Simulation summary

According to r2SCAN+rVV10, IrGeTe4 (space group P2/m) (on the lattice of IrSnTe4) has a bulk elastic modulus of 38 GPa. According to RS-DDH, BaGe7P12 (space group No. 148) (biaxially strained by +2% in the (0001) plane) has a computed bandgap energy of 1.4 eV. Experiment gives unstrained BaGe7P12 (R-3) a band gap of 1.6 eV (powder, diffuse reflectance). According to DFT-HSE06, TiWInC (space group P63mc) has a volume per atom of 14 A^3/atom. At the DFT-PBEsol level, KCdCrBr6 (potassium cadmium chromium bromide) (space group No. 149) (biaxially strained by -1% in the (0001) plane) shows a largest single-site spin moment (m_max) of 2.876 μ_B, a strain energy E_s of 0.750 meV per atom and a direction-averaged in-plane stress σ_ip (positive for tension) of -0.361 GPa. At the DFT-PBE level, Hf8TiFe11 intermetallic (space group No. 87) shows a net spin moment of 0.3 μB per atom. According to DFT-PBEsol, Cs2MnFeC6N6 (space group Fm-3m) has a net spin moment of 0.1 μB per atom. At the MACE-MPA-0 (machine-learned potential) level, Ti4CoAu3 intermetallic (space group No. 123) (remark: without LO-TO splitting) shows an ω_max(Γ) of 242 1/cm. According to r2SCAN+D3(BJ), Hf2SnS5Se (space group No. 156) has a directional harmonic mean hole mass ⟨1/m_h*⟩⁻¹ of 0.334 m_0. At the DFT-HSE06 level, Ca2PbO4 (space group I4/mmm) (on the lattice of Ca2ZrO4) shows a mean NN distance of 2.092 Å and an average distance from the Pb site to its 6 nearest neighbors of 2.066 Å. According to DFT-r2SCAN, Mg2Zn2SeTe3 (space group P-4m2) has a computed minimum direct energy gap of 2.204 eV. At the DFT-PBEsol level, Sc3InAl2N6 (scandium indium aluminum nitride) (space group No. 38) (+1.2% [010] uniaxial strain) shows a strain energy E_s of 1.218 meV per atom and a uniaxial stress (+ tensile, − compressive) of 3.374 GPa. At the GLLB-SC level, Ga6AsP5 (space group C222) (+1.6% uniaxial strain along [010], other dimensions held) shows a computed bandgap energy of 2.3 eV.